First-principles data

When Y2PdN2 [I4/mmm] is calculated with AM05 (remark: doubtful: it includes the strain energy of another functional's geometry), the ΔH_f is -1.4 eV/atom.
We ran MS-B86bl on YZnGa [P63mc] and found that its ΔH_f is -0.6 eV/atom.
We ran MACE-MPA-0 (machine-learned potential) on TiNbMoAl [P4mm] and found that its ΔH_f is -0.3 eV/atom.
We ran r2SCAN+D3(BJ) on Be4Se3O [Amm2] and found that its ΔH_f is -1.1 eV/atom.
When Sr2CaAu [P4mm] is calculated with MS-B86bl, the ΔH_f is -0.4 eV/atom.
We ran vdW-DF2 on GaAlSe2 [P-6m2] and found that its ΔH_f is -0.7 eV/atom.
When BaP [P-6m2] is calculated with LAK (remark: doubtful: it includes the strain energy of another functional's geometry), the ΔH_f is -1.1 eV/atom.
When Sc3Ir2In [P4/mmm] is calculated with HSE06 hybrid DFT, the ΔH_f is -1.0 eV/atom.
We ran DFT (PBEsol) on NaGeH3 [P21/m] (remark: doubtful: it relaxed to a cell whose proportions differ from the given one's by over 8%) and found that its ΔH_f is -0.1 eV/atom.
We ran DFT (PBEsol) on cubic ruthenium diselenide and found that its ΔH_f is -0.5 eV/atom. In the lab, it shows a formation enthalpy of -160 kJ/mol (at 298 K, from decomposition pressures).
When RhPt2Zn3 [P4/mmm] is calculated with r2SCAN meta-GGA, the ΔH_f is -0.6 eV/atom.
We ran HSE06 hybrid DFT on PtAl4Si [P4/mmm] and found that its ΔH_f is -0.5 eV/atom.
When KInO2 [R3m] is calculated with optB86b-vdW, the ΔH_f is -1.8 eV/atom.
When RbLiZnO2 [P3m1] is calculated with DFT (PBEsol), the ΔH_f is -1.5 eV/atom.
We ran DFT (PBEsol) on Ca3CuSn2 [P4/mmm] and found that its ΔH_f is -0.5 eV/atom.
When Mg4CuAg3Sb4 [P-43m] is calculated with PET-OMAD-S (machine-learned potential), the ΔH_f is -0.3 eV/atom.